First-principles data

[RPBE] BaS2 in C2/c, neutral V_S, supercell of 24 atoms: calculated largest gap near E_F = 1.692 eV, calculated energy gap between occupied and unoccupied states = 1.692 eV [experimental value: BaS2 (C2/c): band gap 2.72 eV (nanostructure, diffuse reflectance)]